[PBEsol] Ti₂Pt₂GeSi (space group P4̄m2), +6.75% shear strain between [001] and [110] (remark: without LO-TO splitting): highest phonon wavenumber at q = 0 (without LO–TO splitting) = 343 cm-1
[Tersoff (force field)] wurtzite ZnO (space group P63mc), +1.5% uniaxial strain along [0001] (remark: without LO-TO splitting): highest phonon wavenumber at q = 0 (without LO–TO splitting) = 659 cm-1 [experiment: unstrained ZnO (P63mc): highest zone-centre phonon = 551.7 cm⁻¹ (single crystal, 10 K, inelastic neutron scattering)]
[PBEsol] tetragonal yttrium dicarbide, -3% uniaxial strain along [001] (remark: without LO-TO splitting): highest phonon wavenumber at q = 0 (without LO–TO splitting) = 1712 cm-1
[PBEsol] L12 NbIr₃ (remark: without LO-TO splitting): highest phonon wavenumber at q = 0 (without LO–TO splitting) = 174 cm-1
[LDA] GaAl₂As₂Sb (space group I4̄m2) (remark: without LO-TO splitting): highest phonon wavenumber at q = 0 (without LO–TO splitting) = 371 cm-1
[PBEsol] epsilon-titanium dihydride (space group I4/mmm) (remark: without LO-TO splitting): highest phonon wavenumber at q = 0 (without LO–TO splitting) = 1372 cm-1
[PET-OMAD-S (machine-learned potential)] BAlP₂ (space group P4̄m2) (remark: without LO-TO splitting): highest phonon wavenumber at q = 0 (without LO–TO splitting) = 654 cm-1
[PBEsol] B2 IrAl (space group Pm3̄m) (remark: without LO-TO splitting): highest phonon wavenumber at q = 0 (without LO–TO splitting) = 292 cm-1
[PBEsol] zinc-blende boron arsenide, at 12 GPa (remark: without LO-TO splitting): highest phonon wavenumber at q = 0 (without LO–TO splitting) = 746 cm-1 [experiment: BAs (zinc blende, F-43m) at ambient pressure: highest zone-centre phonon = 697.7 cm⁻¹ (single crystal, Raman spectroscopy)]
[PET-OMAD-S (machine-learned potential)] hafnium silicon selenide (space group P4/nmm) (remark: without LO-TO splitting): highest phonon wavenumber at q = 0 (without LO–TO splitting) = 332 cm-1
[PBEsol] BaMg₂Sb₂ (space group P3̄m1), +1.6% biaxial strain in the (0001) plane (remark: without LO-TO splitting): highest phonon wavenumber at q = 0 (without LO–TO splitting) = 235 cm-1
[PBEsol] fluorite-type strontium fluoride, -0.75% biaxial strain in the (110) plane (remark: without LO-TO splitting): highest phonon wavenumber at q = 0 (without LO–TO splitting) = 292 cm-1 [experiment: unstrained SrF2 (fluorite, Fm-3m): highest zone-centre phonon = 383 cm⁻¹ (300 K)]
[PBEsol] β-PdCu, +1.2% biaxial strain in the (001) plane (remark: without LO-TO splitting): highest phonon wavenumber at q = 0 (without LO–TO splitting) = 223 cm-1
[PBEsol] gray tin (tin), at 2 GPa (remark: without LO-TO splitting): highest phonon wavenumber at q = 0 (without LO–TO splitting) = 193 cm-1 [experiment: Sn (diamond cubic (alpha-Sn), Fd-3m): highest zone-centre phonon = 198 cm⁻¹ (film, 300 K, Raman spectroscopy)]
[rSCAN] HfPtSi (space group F4̄3m) (remark: without LO-TO splitting): highest phonon wavenumber at q = 0 (without LO–TO splitting) = 262 cm-1
[Stillinger-Weber (force field)] wurtzite zinc(II) sulfide (space group P6₃mc) (remark: without LO-TO splitting): highest phonon wavenumber at q = 0 (without LO–TO splitting) = 473 cm-1 [experiment: ZnS (F-43m): highest zone-centre phonon = 277.5 cm⁻¹ (16 K, Raman scattering)]
[PBEsol] magnesium sulphate (space group I4̄) (remark: without LO-TO splitting): highest phonon wavenumber at q = 0 (without LO–TO splitting) = 1111 cm-1 [experiment: MgSO4 (Pnma): highest zone-centre phonon = 1256 cm⁻¹ (powder, Raman spectroscopy)]
[PBEsol] K₂MgC₂O₆ (space group R3̄m) (remark: without LO-TO splitting): highest phonon wavenumber at q = 0 (without LO–TO splitting) = 1433 cm-1
[PBEsol] Sc₃PbC (space group Pm3̄m) (remark: without LO-TO splitting): highest phonon wavenumber at q = 0 (without LO–TO splitting) = 503 cm-1
[SevenNet-l3i5 (machine-learned potential)] WMoC (space group R3m) (remark: without LO-TO splitting): highest phonon wavenumber at q = 0 (without LO–TO splitting) = 509 cm-1
[PBE] Ru₃Ag (space group P4/mmm) (remark: without LO-TO splitting): highest phonon wavenumber at q = 0 (without LO–TO splitting) = 198 cm-1
[PBEsol] magnesite (MgCO3) (space group R-3c) (remark: without LO-TO splitting): highest phonon wavenumber at q = 0 (without LO–TO splitting) = 1448 cm-1 [experiment: highest zone-centre phonon = 1446 cm⁻¹ (single crystal, Raman)]
[PET-OMAD-S (machine-learned potential)] GaAl₂Sb₂As (space group I4̄m2) (remark: without LO-TO splitting): highest phonon wavenumber at q = 0 (without LO–TO splitting) = 341 cm-1
[PBEsol] YNi₂Si₂ (space group I4/mmm) (remark: without LO-TO splitting): highest phonon wavenumber at q = 0 (without LO–TO splitting) = 404 cm-1
[PBEsol] AuCuSn₂ (space group P3̄m1) (remark: without LO-TO splitting): highest phonon wavenumber at q = 0 (without LO–TO splitting) = 210 cm-1
[PBEsol] BeZn2S3 (space group P3m1), +2% biaxial strain in the (10-10) plane (remark: without LO-TO splitting): highest phonon wavenumber at q = 0 (without LO–TO splitting) = 564 cm-1
[GFN1-xTB (tight binding)] 2H-SiC (space group P63mc), -1.5% biaxial strain in the (10-10) plane (remark: without LO-TO splitting): highest phonon wavenumber at q = 0 (without LO–TO splitting) = 748 cm-1 [experiment: unstrained SiC (3-layer polytype, F-43m): highest zone-centre phonon = 795 cm⁻¹ (Raman)]
[EAM (force field)] TaWCo6 (space group P-6m2) (remark: without LO-TO splitting): highest phonon wavenumber at q = 0 (without LO–TO splitting) = 299 cm-1
[GFN1-xTB (tight binding)] In2GaN3 (space group P-3m1), +3% biaxial strain in the (0001) plane, other dimensions held (remark: without LO-TO splitting): highest phonon wavenumber at q = 0 (without LO–TO splitting) = 322 cm-1
[r²SCAN] ZrHf₃N₄ (space group Pm3̄m) (remark: without LO-TO splitting): highest phonon wavenumber at q = 0 (without LO–TO splitting) = 521 cm-1
[EAM (force field)] hexagonal close-packed rhenium, +2.4% biaxial strain in the (0001) plane (remark: without LO-TO splitting): highest phonon wavenumber at q = 0 (without LO–TO splitting) = 249 cm-1
[PBEsol] rock-salt strontium selenide (space group Fm3̄m) (remark: without LO-TO splitting): highest phonon wavenumber at q = 0 (without LO–TO splitting) = 138 cm-1 [experiment: zone-centre TO phonon = 141 cm⁻¹]